{"formula": "black zinc diphosphide", "lab value": "band gap 1.6 eV (beta, monoclinic, exciton optical spectroscopy)", "xc": "DFT-r2SCAN", "calculated minimum direct band gap [eV]": 0.983}
{"formula": "AlNbO4 (aluminum niobate)", "sg": "P-4m2", "xc": "revPBE", "calculated band gap [eV]": 2.20}